| formula | space group | system | method | remark | result | measured |
|---|---|---|---|---|---|---|
| KScSe2 | R3m | (11-20) surface, 17.7 Å film | DFT-r2SCAN | - | electron affinity χ 2.7 eV | - |
| AgFr2SbCl6 | Fm-3m | neutral vacant Cl site (Va_Cl), 30-atom cell | DFT-r2SCAN | - | computed widest DOS gap near the Fermi level EF 0.680 eV; computed energy gap between occupied and unoccupied states 0.680 eV | - |
| V2TaTiO6 | R3 | neutral antisite Ti on the vanadium sublattice (Ti_V) (site 2 of 2), 40-atom cell | DFT (LDA) | - | density of states within about 0.4 eV of the Fermi energy 0.555 states/eV per atom; spin polarization ratio near the Fermi energy 23.68 %; M_tot per cell 13.45 μ_B; largest single-site spin moment (m_max) 1.940 μ_B | - |
| Sn2Ta | Fddd | - | optPBE-vdW | doubtful: it includes the strain energy of another functional's geometry | formation energy from the elements 0.0 eV per atom | - |
| Al8Au(110) | I4/mmm | 12.0 Å film | LDA (VWN) | doubtful: it includes the strain energy of another functional's geometry | E_surf 1.1 J/m^2 | - |
| IrSi | P21/c | - | SevenNet-l3i5 (machine-learned potential) | - | atomic volume 14 Å3/atom | IrSi (Pnma): volume 13.99 Å³/atom (diffraction) |
| Fe4TiZr3H4 | Fmm2 | - | DFT-PBEsol | - | density of states within about 0.4 eV of the Fermi energy 0.588 states/eV per atom; spin polarization ratio near the Fermi energy 14.33 %; G_Hill 63.17 GPa; E_VRH 167.3 GPa; maximum zone-centre vibrational frequency of the computational cell 1423 cm^-1; largest single-site spin moment (m_max) 1.024 μ_B | - |
| Mn4WNb5 | P4/mmm | - | vdW-DF2 | - | density of states within about 0.2 eV of the Fermi energy 0.590 states/eV per atom | - |
| SiO2 | P6222 | - | TPSSh | - | computed E_gap 7.1 eV | SiO2 (phase not stated): band gap 9.0 eV (300 K) |
| Bi2ScSe3SCl | Cm | - | rMS-RPBEl | doubtful: it includes the strain energy of another functional's geometry | enthalpy of mixing ΔH_mix from the C2/m end members ScBi2S4Cl and ScBi2Se4Cl -2.743 meV atom⁻¹ | - |
| SrTeO4 | C2/c | (001) surface, 6.2 Å film | DFT-r2SCAN | - | computed E_gap 1.7 eV | - |
| ZnLaPS(11-20) | R-3m | 8.6 Å film | DFT-HSE06 | - | nearest-neighbor distance averaged over all atoms 2.545 angstrom; slab thickness between the outermost nuclei 7.488 angstrom; minimum distance between any two atoms 2.367 angstrom | - |
| Ti2CoNiSi2 | Pmc21 | neutral Ni vacancy, 24-atom cell | r2SCAN+rVV10 | doubtful: the average over energy may be far from the value at the Fermi level itself, and can even change the other way | density of states within about 0.4 eV of the Fermi energy 0.715 states/eV per atom | - |
| HfCu2Tl2S4(010) | C2/m | 5.6 Å film | N12 | - | electron affinity χ 3.2 eV | - |
| anti-CdI2-type Ti2O | - | Mn-for-Ti substitution (Mn_Ti), 1 in 18 | DFT-r2SCAN | - | density of states within about 0.4 eV of the Fermi energy 0.412 states/eV per atom; spin polarization ratio near the Fermi energy 16.99 %; M_tot per cell 3.795 μ_B; largest single-site spin moment (m_max) 3.722 μ_B | - |
| Pb15GaS8Te8 | Cm | - | DFT-PBEsol | - | cell parameter a 14.79 angstrom; b 17.00 angstrom; lattice parameter c 10.57 angstrom | - |
| CuAgLa2 | P4/mmm | - | DFT-HSE06 | - | density of states within about 0.2 eV of the Fermi energy 0.747 states/eV per atom; average vF 4.993 10⁵ m/s | - |
| V2TiHf2Se10 | P-3m1 | - | PBEsol+DMFT | - | maximum long-time d-shell magnetic moment in the paramagnetic phase 1.149 μ_B; maximum short-time (τ = 0) d-shell moment 2.066 μ_B | - |
| Fe2NbTaB2 | Amm2 | Ru-for-Fe substitution (Ru_Fe) (next to 1 B, 4 Fe, 1 Nb and 4 Ta), 1 in 10 | DFT-r2SCAN | - | density of states within about 0.4 eV of the Fermi energy 0.345 states/eV per atom; spin polarization ratio near the Fermi energy -11.79 %; M_tot per cell 20.64 μ_B; largest single-site spin moment (m_max) 2.724 μ_B | - |
| AuPd2SrBa3 | R3m | - | PET-OMAD-S (machine-learned potential) | - | atomic volume 32 Å3/atom | - |
| AlGa2P3 | Pm | neutral vacant Al site (Va_Al) (site 2 of 2), 24-atom cell | DFT-r2SCAN | - | mean outward relaxation of the nearest neighbours around the defect 0.005 angstrom; maximum host-atom displacement Δr_max 0.097 angstrom | - |
| Cd6S5Se | P2/m | neutral H interstitial (H_i), 48-atom cell | DFT-r2SCAN | - | maximum host-atom displacement Δr_max 0.309 angstrom | - |
| CrRu5Al4 | P4/mmm | - | v2-sregTM | - | density of states within about 0.2 eV of the Fermi energy 0.712 states/eV per atom; spin polarization ratio near the Fermi energy 18.00 %; largest single-site spin moment (m_max) 1.432 μ_B | - |
| Ga3AgBa(100) | I4mm | 4.5 Å film | DFT-PBEsol | doubtful | density of states within about 0.2 eV of the Fermi energy 0.674 states/eV per atom | - |
| In2AsSb | Pmc21 | (110) surface, 3.9 Å film | r2SCAN+SOC | doubtful: it includes the strain energy of another functional's geometry | E_surf 0.4 J/m^2 | - |
| Al6Ga2Co(001) | Immm | 18.7 Å film | r2SCAN+rVV10 | - | density of states within about 0.2 eV of the Fermi energy 0.333 states/eV per atom | - |
| Pt3Hf2Se5Te5 | Cm | As-for-Se substitution (As_Se) (site 1 of 5), 1 in 10 | rVV10 | doubtful: it relaxed to a cell whose proportions differ from the given one's by over 8% | density of states within about 0.4 eV of the Fermi energy 0.245 states/eV per atom | - |
| PtY2Si3 | P6/mmm | Ni-for-Pt substitution (Ni_Pt), 1 in 4 | TM | - | energy of substitution 0.8 eV | - |
| Ga2InTi5 | I4/mcm | neutral antisite In on the Ti sublattice (In_Ti) (14-fold site), 32-atom cell, from the pure elements | MACE-MPA-0 (machine-learned potential) | - | defect formation energy 0.5 eV | - |
| MoW2Ta3 | P4/mmm | - | EAM (force field) | - | lowest optical-branch frequency at the BZ center (negative for an imaginary mode) 79.56 cm^-1 | - |
| Zr2Hf2Se3STe4 | Cm | - | r2SCAN+D3(BJ) | - | ρ 6.617 g/cm3; nearest-neighbor distance averaged over all atoms 2.751 angstrom; cell parameter a 26.66 angstrom; b 3.846 angstrom; lattice parameter c 6.669 angstrom; conventional unit cell angle β 104.5 ° | - |
| fluorite-type PtSn2 | Fm-3m | Zn substituting for Pt, 1 in 8 | vdW-DF-C09 | doubtful | density of states within about 0.4 eV of the Fermi energy 0.406 states/eV per atom | - |